CaPbZrTiO6 [Pm] (+3% biaxial strain in the (010) plane) was studied in DFT (PBEsol) (remark: doubtful), where its electron effective mass equals 1.13 electron masses.
Pr2MnPd7P3 [I-4m2, No. 119] was studied in DFT (PBE), where its lattice constant a equals 4.167 Å and its lattice constant c equals 26.41 Å.
MgCo3O4 [P3m1, No. 156] was studied in DFT (PBEsol), where its formation energy equals -1.14 eV per atom.
perovskite CdHfO3 was studied in AM05, where its volume equals 12.3 Å³ per atom.
Within LAK, CrHfCN [P4/mmm] (remark: doubtful: it includes the strain energy of another functional's geometry) is found to have a formation energy of -0.83 eV per atom.
Ru2Si [P63/mmc, No. 194] (at the lattice parameters of Ni2Si) was studied in DFT (r2SCAN), where its density of states within about 0.2 eV of the Fermi level equals 0.954 states/eV per atom.
GaPbTe [R-3m, No. 166] (-1% equibiaxial strain in (0001)) was studied in rev-vdW-DF2, where its volume equals 31.8 Å³ per atom.
Within LAK, cubic SrZrO3 [Pm-3m, No. 221] (remark: doubtful: it includes the strain energy of another functional's geometry) is found to have a formation energy of -3.61 eV per atom. In the lab, SrZrO3 (orthorhombic perovskite, Pnma) shows a formation enthalpy of -1768 kJ/mol (powder, 298.15 K, emf third-law analysis combined with binary oxide data).
Within GFN1-xTB (tight binding), HfTi3O8 [Immm] is found to have a hole mass (harmonic mean over directions) of 0.797 m_e.
rutile VO2 (AFM, alternating (001) planes) was studied in DFT (PBE), where its volume equals 9.9 Å³ per atom. Measurements on VO2 (P42/mnm) find a volume of 9.77 Å³/atom (diffraction).
Within GW (G0W0 from PBE), ordered Al0.75In0.25As [P-43m, No. 215] (ε = +1% along [110], all other strain components zero) is found to have a computed band gap of 1.76 eV.
Within PBE+D3(BJ), ordered W0.25Mo0.75S2 [P-6m2, No. 187] (uniaxially strained by +0.75% along [11-20]) is found to have a mean transverse strain of -0.139 %.
Within DFT (PBEsol), CSi2N4 [P21/m] (-1% uniaxial strain along [010]) is found to have a lattice constant a of 7.201 Å, a lattice constant b of 2.729 Å, a lattice constant c of 7.304 Å, a density of 3.297 g/cm³, a mean distance to the nearest neighbour of 1.573 Å and a shortest distance from Si to its first shell of neighbours of 1.700 Å.
Within DFT (PBEsol), Al6N5As [P3m1, No. 156] is found to have a volume of 12.3 Å³ per atom.
HfPd [Cmcm, No. 63] was studied in PET-OMAD-S (machine-learned potential) (remark: without LO-TO splitting), where its highest zone-center phonon equals 177 cm⁻¹.
NbSnS4 [P-6m2, No. 187] was studied in rev-vdW-DF2, where its lowest optical phonon at the zone centre (negative if imaginary) equals -29.33 cm⁻¹.